DFT results

Calculations on BaSe3 [P-421m] with HSE06 yield a calculated least direct gap of 1.99 eV and a calculated band gap with spin-orbit coupling of 1.84 eV. In the lab, it shows a smallest direct gap of 1.7 eV (powder, optical absorption edge) and a band gap of 1.6 eV (powder, optical absorption edge).

Calculations on orthorhombic MgSiN2 [Pna21] with HSE06 yield a calculated least direct gap of 5.98 eV. As measured, MgSiN2 (Pna21) has a smallest direct gap of 6.35 eV (film, optical transmittance).

With HSE06, we obtain for Ga2GeI8 [C2/m, #12] a calculated least direct gap of 2.98 eV.

Calculations on Cs2HgTe [Fm-3m, #225] with HSE06 yield a calculated least direct gap of 2.65 eV and a calculated band gap with spin-orbit coupling of 2.20 eV.

Calculations on Zr3TiO8 [P1] with HSE06 yield a calculated least direct gap of 4.96 eV.

With HSE06, we obtain for BaCaTi2O6 [Pmm2, #25] a calculated least direct gap of 3.97 eV.

With HSE06, we obtain for Na2Ca3Cl8 [R-3m, #166] a calculated least direct gap of 6.82 eV.

With HSE06, we obtain for Sc2Zr5O13 [R3] a calculated least direct gap of 5.56 eV.